We ran MACE-MPA-0 (machine-learned potential) on Cu₂FeGeSe₄ (space group Pmn2₁) (remark: not the ground state) and found that its formation energy is -0.2 eV per atom.

We ran WC on tetragonal spinel ZnV₂O₄ (remark: doubtful: it includes the strain energy of another functional's geometry) and found that its formation energy is -2.1 eV per atom.

When HgGe₂SnS₄ (space group Cmmm) is calculated with PBEsol, the formation energy is -0.2 eV per atom.

We ran r2SCAN on GeTi2C2Sn (space group I-4m2) and found that its formation energy is 0.3 eV per atom.

When Ni6Al (space group R-3) is calculated with r2SCAN, the formation energy is -0.1 eV per atom.

When Ba4PbSeI2 (space group P2/m) is calculated with r2SCAN, the formation energy is -1.7 eV per atom.

When CuNbO₃ (space group R3̄) is calculated with RPA@r2SCAN (remark: doubtful: it includes the strain energy of another functional's geometry), the formation energy is -2.0 eV per atom.

When LiOsCl₆ (space group R3̄) is calculated with SevenNet-0 (machine-learned potential), the formation energy is -0.8 eV per atom.

We ran PBEsol on HfMnO₄ (space group P2₁/c) and found that its formation energy is -2.6 eV per atom.

We ran r2SCAN on LaDyCu₂Si₂ (space group P3̄m1) and found that its formation energy is -0.7 eV per atom.

When cesium hexafluorouranate(V) (space group R3̄) is calculated with r2SCAN, the formation energy is -3.8 eV per atom. In the lab, it shows a formation enthalpy of -2739 kJ/mol (298.15 K, solution calorimetry).

We ran optPBE-vdW on Ba₂Zn₇Ge (space group P4̄m2) and found that its formation energy is -0.3 eV per atom.

We ran r2SCAN+D3(BJ) on C₁₆H₁₁ITe (space group P1) and found that its formation energy is 0.0 eV per atom.

We ran PBEsol on ordered Rb₁.₅K₀.₅CuSb (space group Pm) and found that its formation energy is -0.3 eV per atom.

When NiPdSe2 (space group Pnnm) is calculated with vdW-DF2 (remark: doubtful: it includes the strain energy of another functional's geometry), the formation energy is 0.1 eV per atom.

When ordered SnS₀.₄Se₀.₈Te₀.₈ (space group P3m1) is calculated with rev-vdW-DF2, the formation energy is -0.2 eV per atom.

We ran PBEsol on BaLaMnRuO₆ (space group I4̄) (remark: doubtful: a missing or small moment may come from starting with too little spin, or none) and found that its formation energy is -2.3 eV per atom.

When K2AuI3Br2 (space group P-1) is calculated with BEEF-vdW (remark: doubtful: it includes the strain energy of another functional's geometry), the formation energy is -1.0 eV per atom.

We ran r2SCAN on Ta3Zr3VBi2 (space group P-62m) and found that its formation energy is -0.1 eV per atom.

We ran SCAN on GaAl₃BN₅ (space group Cm) (remark: doubtful: it includes the strain energy of another functional's geometry) and found that its formation energy is -1.3 eV per atom.

When LiRhSe₂ (space group P3̄m1) is calculated with PBEsol, the formation energy is -0.8 eV per atom.

When ordered Hg₀.₂₅Cd₀.₂₅Zn₀.₅Te₀.₂₅Se₀.₇₅ (space group Pm) is calculated with PBEsol, the formation energy is -0.4 eV per atom.

When In₆Ga₂N (space group Fm3̄m) is calculated with MACE-MPA-0 (machine-learned potential), the formation energy is 0.2 eV per atom.

When NbMoSi₂C₄ (space group P3m1) (P3m1 order with 20% unlike pairs) is calculated with PBEsol, the formation energy is 0.1 eV per atom.

We ran SCAN on Be₃HgTe₄ (space group P4̄3m) and found that its formation energy is -0.3 eV per atom.

We ran PET-MAD-S 1.6 (machine-learned potential) on ordered Zn₀.₃₇₅Hg₀.₆₂₅Se₀.₅Te₀.₅ (space group Cm) (Cm order with 58% unlike pairs) and found that its formation energy is -0.4 eV per atom.

We ran PBEsol on BaTaSbO6 (space group P312) and found that its formation energy is -2.5 eV per atom.

We ran SOGGA11 on W₂CoPt₂Si₄ (space group P3m1) and found that its formation energy is -0.1 eV per atom.

We ran LDA on FeCo4Pt6Ni (space group Pmm2) (remark: doubtful: it includes the strain energy of another functional's geometry) and found that its formation energy is -0.1 eV per atom.

When RbFeGaF₆ (space group P312) is calculated with rSCAN (remark: doubtful: it includes the strain energy of another functional's geometry), the formation energy is -2.8 eV per atom.

When Ni₅CuSi₄ (space group P4/mmm) is calculated with r2SCAN, the formation energy is -0.3 eV per atom.

We ran TM on Hf₄PbC₂Se (space group P6̄m2) (remark: doubtful: it includes the strain energy of another functional's geometry) and found that its formation energy is -1.0 eV per atom.